First-principles data

With r2SCAN, we obtain for tetragonal MoTa4C5 (I4/m) an atomic volume of 11.0 A^3/atom. Calculations on hexagonal Tl3Sr (P63/mmc) with r2SCAN yield an atomic volume of 30.3 A^3/atom. Calculations on rhombohedral OsY2Br2 (R-3m) with rev-vdW-DF2 yield an atomic volume of 27.2 A^3/atom. Calculations on rhombohedral LuH6P3O6 (R-3) with PBEsol yield an atomic volume of 12.2 A^3/atom. Calculations on orthorhombic AlAgGe (Ama2) with r2SCAN yield an atomic volume of 17.6 A^3/atom. With PBEsol, we obtain for trigonal PbPdRhSb (P3m1) an atomic volume of 20.1 A^3/atom. With r2SCAN, we obtain for rhombohedral PaKF6 (R-3) an atomic volume of 15.9 A^3/atom. Experiment gives ScCuO2 (R-3m) a volume of 12.75 Å³/atom (diffraction). Calculations on rhombohedral ScCuO2 (R-3m) with HSE06 yield an atomic volume of 10.9 A^3/atom. Calculations on monoclinic IrRh2O6 (C2/m) with r2SCAN yield an atomic volume of 11.0 A^3/atom. Calculations on trigonal Zn4CuLi (P-3m1) with r2SCAN yield an atomic volume of 13.2 A^3/atom. Calculations on SrRu2Sb2 (I4/mmm) with r2SCAN yield an atomic volume of 22.7 A^3/atom. In the lab, CoP3 (Im-3) shows a volume of 14.33 Å³/atom (diffraction). Calculations on skutterudite CoP3 with r2SCAN yield an atomic volume of 14.2 A^3/atom. Calculations on hexagonal BeThB (P63/mmc) with r2SCAN yield an atomic volume of 15.5 A^3/atom. When La2CaB10O19 (C2) is measured, the volume is 10.33 Å³/atom (diffraction). Calculations on monoclinic La2CaB10O19 (C2) with r2SCAN yield an atomic volume of 10.3 A^3/atom. With r2SCAN, we obtain for ZrWTc2 (Fm-3m) an atomic volume of 16.1 A^3/atom. Calculations on YbNi2Al3 (P6/mmm) with r2SCAN yield an atomic volume of 15.6 A^3/atom. Calculations on monoclinic CaNBr (C2/m) with r²SCAN+rVV10 yield an atomic volume of 21.6 A^3/atom. Calculations on tetragonal WAg2Se4 (I-42m) with rev-vdW-DF2 yield an atomic volume of 26.7 A^3/atom. With r2SCAN, we obtain for trigonal IrSrK2 (P-3m1) an atomic volume of 50.6 A^3/atom. Calculations on tetragonal V2ZrH3 (P4/nmm) with r2SCAN yield an atomic volume of 9.5 A^3/atom. Calculations on tetragonal Tl2CuSe (P4/nmm) with r2SCAN yield an atomic volume of 25.0 A^3/atom. With r²SCAN+rVV10, we obtain for monoclinic NiBa2H6 (C2/m) an atomic volume of 14.5 A^3/atom. With r2SCAN, we obtain for monoclinic NaBa2WO6H (Cm) an atomic volume of 13.8 A^3/atom. With r²SCAN+rVV10, we obtain for cubic RuMg2H6 (Fm-3m) an atomic volume of 7.9 A^3/atom. With r2SCAN, we obtain for tetragonal RuYAsO (P4/nmm) an atomic volume of 16.3 A^3/atom. With r2SCAN, we obtain for monoclinic VO2F (Cc) an atomic volume of 12.1 A^3/atom. With r2SCAN, we obtain for cubic GaZnLi2 (F-43m) an atomic volume of 14.2 A^3/atom. With r²SCAN+rVV10, we obtain for cubic Ga2SiF6 (Fm-3m) an atomic volume of 14.2 A^3/atom. With r2SCAN, we obtain for Ti3In (Pm-3m) an atomic volume of 18.7 A^3/atom. Calculations on triclinic TaZrTe6 (P-1) with r2SCAN yield an atomic volume of 29.4 A^3/atom. With optB86b-vdW, we obtain for Ge2As2Se3S2 (P-3m1) an atomic volume of 21.7 A^3/atom. Calculations on tetragonal HgSr2 (P4/mmm) with r2SCAN yield an atomic volume of 39.0 A^3/atom.